DFT results

1. In5N2P2As [R3m], +1.6% biaxial strain in the (0001) plane: r2SCAN cell parameter a 3.996 Å, lattice constant c 48.59 Å, crystallographic density Dx 5.479 g cm⁻³, average nearest-neighbour interatomic distance 2.351 Å, shortest center-to-vertex distance in the P coordination polyhedron 2.498 Å, longest center-to-vertex distance in the P coordination polyhedron 2.548 Å
2. WMoPt2 [Pmm2]: MACE-MPA-0 (machine-learned potential) compression modulus 310 GPa
3. Sn2S2SeTe [P3m1], lattice parameters set to Zr2S2SeTe values: LAK DOS within ~0.2 eV of EF 0.173 states/eV per atom
4. Pb3Zn2S5 [R3m]: optB88-vdW CBM effective mass 0.22 m_e
5. Ca2Ir2GaSi [P4mm]: WC DOS within ~0.2 eV of EF 0.466 states/eV per atom
6. Ga3PAsSb [C2221], on the lattice of Al3PAsSb: PBE0+SOC calculated energy gap 1.76 eV
7. InGaPAs [Pmm2]: HSE06 calculated energy gap 1.11 eV
8. ScCuS2 [P3m1]: HISS+SOC calculated energy gap 2.49 eV [experimental value: band gap 2.05 eV (powder, diffuse reflection spectroscopy)]
9. Cd4Bi2O [I4/mmm]: PBEsol (remark: without LO-TO splitting) ω_max(Γ) 258 cm-1
10. PtPd2 [Cmcm], on the lattice of PtNi2: EAM (force field) (remark: without LO-TO splitting) ω_max(Γ) 309 cm-1
11. AgSO4 [P-1], +3% biaxial strain in the (010) plane: PET-OMAD-S (machine-learned potential) (remark: without LO-TO splitting) ω_max(Γ) 1074 cm-1 [experimental value: unstrained AgSO4 (beta, monoclinic CuSO4-related, P21/c): highest zone-centre phonon 1184 cm⁻¹ (powder, Raman spectroscopy)]
12. B20 PtAl [P2_13]: HSE06 DOS within ~0.2 eV of EF 0.160 states/eV per atom
13. InGaPBi [P222_1]: r2SCAN E_form -0.13 eV/atom
14. Hf5Cd [P4/mmm], uniaxially strained by +1% along [100]: r2SCAN lattice constant c 13.12 Å, crystallographic density Dx 12.59 g cm⁻³, average nearest-neighbour interatomic distance 3.120 Å, shortest center-to-vertex distance in the Hf coordination polyhedron 3.109 Å, longest center-to-vertex distance in the Hf coordination polyhedron 3.192 Å, mean transverse strain ε_trans -0.313 %
15. Ag2VPO6 [C2/m], (010) plane strained biaxially by +2%: r2SCAN (remark: without LO-TO splitting) ω_max(Γ) 1053 cm-1
16. Cd2SnS2Se [P3m1], lattice parameters set to Pb2SnS2Se values: PET-OMat-S (machine-learned potential) (remark: doubtful: a control may not isolate what it is meant to, or may not be quite as described) frequency of the lowest Γ-point optical mode (negative values denote imaginary frequencies) -30.13 cm-1
17. K2YSbTe4 [P2/m]: PET-OMat-S (machine-learned potential) modulus of rigidity (Hill average) 16.06 GPa, VRH Young's modulus 39.96 GPa, Poisson's ratio from the Hill-averaged bulk and shear moduli 0.244, longitudinal wave velocity of the polycrystalline aggregate 3.230 km/s, transverse elastic wave velocity in the polycrystal 1.879 km/s, elastic-constant Debye temperature TD 187.1 K
18. Na2Pb2S3 [C2/m], +1.5% uniaxial strain along [001]: HSE06 calculated energy gap 1.92 eV
19. LaTi2PdRh [Fmm2]: HSE06 mean atomic volume 20.2 Å^3/atom
20. MgY2Zn [Fm-3m]: MACE-MPA-0 (machine-learned potential) mean atomic volume 25.1 Å^3/atom
21. Mg2Zn2CdO5 [Cm]: HSE06 mean atomic volume 12.6 Å^3/atom
22. Ag4Pd4Ge [I4/mmm]: GAM mean atomic volume 17.1 Å^3/atom
23. IrRhZnGa [F-43m]: r²SCAN+SOC E_form -0.53 eV/atom
24. AgLi2LaP2 [P-3m1], +1.5% uniaxial strain along [0001]: r2SCAN calculated energy gap 0.68 eV
25. AlCu [P6/mmm], uniaxially strained by +1.2% along [1-100]: TM DOS within ~0.2 eV of EF 0.306 states/eV per atom, E_strained − E_unstrained 0.593 meV per atom, axial stress under uniaxial loading (tensile positive) 1.613 GPa
26. CsRbH4N2 [Pm]: HSE06 (remark: doubtful: it includes the strain energy of another functional's geometry) E_form -0.33 eV/atom
27. HfZr2TiO8 [Pm], (001) plane strained biaxially by +3%: MACE-MPA-0+D3(BJ) (machine-learned potential) mean atomic volume 20.6 Å^3/atom
28. CaHgAsCl [R-3m]: r2SCAN (remark: doubtful: it includes the strain energy of another functional's geometry) E_form -1.27 eV/atom
29. ZrMoN2 [P-6m2]: PET-OMAD-S (machine-learned potential) single-crystal elastic constant C44 133.0 GPa, Poisson's ratio from the Hill-averaged bulk and shear moduli 0.311, longitudinal wave velocity of the polycrystalline aggregate 7.218 km/s, transverse elastic wave velocity in the polycrystal 3.778 km/s, elastic-constant Debye temperature TD 571.4 K
30. VNi5 [C2/m], uniaxially strained by +0.5% along [001]: PET-OMat-S (machine-learned potential) E_strained − E_unstrained 0.195 meV per atom, axial stress under uniaxial loading (tensile positive) 1.142 GPa
31. Pb3Bi2S6 [R-3m]: r²SCAN+rVV10 direction-averaged hole mass mh (harmonic mean) 2.807 m_e
32. NbCoRuSi2 [I-4m2], lattice parameters set to NbCoNiSi2 values: PET-OMat-S (machine-learned potential) frequency of the lowest Γ-point optical mode (negative values denote imaginary frequencies) 145.4 cm-1